HSE03 predicts that FeSc<sub>3</sub>Se<sub>6</sub> in R-3 (remark: doubtful: the run may have ended in a false, metastable or unconverged electronic or spin state) has a largest atomic spin magnetic moment of 3.885 μB.

r2SCAN+D3(BJ) predicts that O in P4<sub>1</sub>2<sub>1</sub>2 has a largest atomic spin magnetic moment of 0.660 μB and an energy relative to the C2/m phase of 4.32 meV/atom.

GGA-PBEsol predicts that CrO<sub>8</sub>RbS<sub>2</sub> in P-3 (lattice fixed to that of KCrS<sub>2</sub>O<sub>8</sub>) has a largest atomic spin magnetic moment of 2.764 μB, a magnetocrystalline anisotropy energy (MAE, easy axis positive) of 0.002 meV/atom, a uniaxial magnetocrystalline anisotropy constant K<sub>u</sub> (positive for easy axis) of 0.022 MJ/m³ and an orbital contribution to the magnetic moment of the most magnetic element of -0.038 μB.

PBEsol+U gives Gd2O2Te in I4/mmm a largest atomic spin magnetic moment of 6.854 μB.

GGA-PBEsol predicts that MnS<sub>6</sub>Y<sub>2</sub>Zr in R3 ((10-10)-plane biaxial strain: +1.6%, cell clamped out of plane) has a largest atomic spin magnetic moment of 4.211 μB, a strain energy of 5.072 meV/atom and a mean biaxial stress (tension positive) of 2.350 GPa.

HSE gives LiFeSn2O6 in R3 (spins parallel) a largest atomic spin magnetic moment of 4.193 μB.

HSE gives Ca4RuO6 in R-3c (-2.4% uniaxial strain along [0001]) a largest atomic spin magnetic moment of 1.560 μB.

GGA-PBEsol gives CaMg<sub>2</sub>NiSe<sub>4</sub> in Fmmm (remark: doubtful: it relaxed to a cell whose proportions differ from the given one's by over 8%) a largest atomic spin magnetic moment of 0.784 μB.

HSE gives MgO<sub>3</sub>V in Cmcm a largest atomic spin magnetic moment of 1.023 μB.

HSE gives Na2AlNiO4 in P2/m (remark: not the ground state) a largest atomic spin magnetic moment of 0.896 μB.

HISS predicts that CrF<sub>6</sub>K in R-3 (uud spin arrangement) has a largest atomic spin magnetic moment of 0.855 μB and a total energy with respect to the solution started from parallel spins of 0.013 meV per Cr atom.

mBJ predicts that H4MnO2Cl2 in C2/m (+1.5% uniaxial strain along [001]) (remark: not the ground state) has a largest atomic spin magnetic moment of 4.536 μB.

r²SCAN gives O<sub>4</sub>Rb<sub>3</sub>Rh in I4/mmm (-3% strain along the [100] axis, no transverse cell relaxation) a largest atomic spin magnetic moment of 0.932 μB, a strain energy of 5.679 meV/atom and an axial stress under uniaxial loading (tensile positive) of -2.954 GPa.

rSCAN gives Rb₄MoS₄ in #215 (+3.6% shear strain between [110] and [001]) a largest atomic spin magnetic moment of 1.180 μB.

r2SCAN50 predicts that CoLa<sub>2</sub>O<sub>12</sub>PbSrTe<sub>2</sub> in R3 (lattice fixed to that of BaSrLa<sub>2</sub>CoTe<sub>2</sub>O<sub>12</sub>) has a largest atomic spin magnetic moment of 2.822 μB.

r²SCAN predicts that Zn2MnWO6 in P21/c has a largest atomic spin magnetic moment of 4.398 μB.

LDA+U gives CoF<sub>6</sub>Sr in R-3m a largest atomic spin magnetic moment of 3.498 μB.

GGA-PBEsol gives trigonal Rb₃ErV₂O₈ in #164 (remark: not the ground state) a largest atomic spin magnetic moment of 2.885 μB.

r2SCAN+rVV10 predicts that Cl<sub>2</sub>Fe<sub>2</sub>OTe in Pmmn (at 1 gigapascals) (remark: doubtful) has a largest atomic spin magnetic moment of 3.545 μB.

HSE gives MgO<sub>5</sub>V<sub>2</sub> in Cmcm (uniaxial strain ∥ [001]: +1.2%) a largest atomic spin magnetic moment of 1.030 μB.

HSEsol gives La<sub>4</sub>Ni<sub>3</sub>O<sub>10</sub>Pt in P-1 ((001) biaxial strain, ε = -3%) a largest atomic spin magnetic moment of 1.709 μB.

GGA-PBEsol gives Ta2VO6 in P42/mnm (+2% biaxial strain in the (100) plane) (remark: not the ground state) a largest atomic spin magnetic moment of 2.234 μB, a strain energy of 6.250 meV/atom and a mean biaxial stress (tension positive) of 4.679 GPa.

rev-vdW-DF2 predicts that F<sub>2</sub>H<sub>4</sub>MnO<sub>2</sub> in C2/m has a largest atomic spin magnetic moment of 4.549 μB and a median optical transition energy of 12.24 eV.

HISS predicts that CeCuHf2N4 in Cmcm (+2.4% biaxial strain in the (001) plane) has a largest atomic spin magnetic moment of 0.930 μB.

r²SCAN gives KSmSe2 in R-3m (+2% uniaxial strain along [11-20]) a largest atomic spin magnetic moment of 5.016 μB.

GGA-PBEsol predicts that LiNbO3-type MnO<sub>3</sub>Ti has a largest atomic spin magnetic moment of 4.068 μB. In the lab, it shows an ordered moment of 3.9 μB (for Mn, at 2 K, by neutron diffraction).

HSE gives Al<sub>2</sub>BaO<sub>8</sub>V<sub>2</sub> in P-3 (lattice fixed to that of BaAl<sub>2</sub>Zr<sub>2</sub>O<sub>8</sub>) a largest atomic spin magnetic moment of 0.950 μB.

PBEsol+U predicts that Br<sub>2</sub>HgMn in C2/m (lattice fixed to that of MnHgCl<sub>2</sub>) has a largest atomic spin magnetic moment of 4.673 μB.

HISS predicts that Mg<sub>2</sub>O<sub>3</sub>V in C2/m has a largest atomic spin magnetic moment of 2.402 μB.

r²SCAN gives Cl<sub>6</sub>Li<sub>2</sub>MnPb in P-1 (parallel spins) a largest atomic spin magnetic moment of 4.441 μB.

rVV10 predicts that C8H20AsLiO4 in C2/c (at 3 GPa) (remark: doubtful: the result may have an error that comes from the set-up or the analysis) has a largest atomic spin magnetic moment of 0.896 μB.

HLE17 gives FeIO<sub>6</sub>Rb in P312 (at 5 gigapascals) a largest atomic spin magnetic moment of 1.962 μB.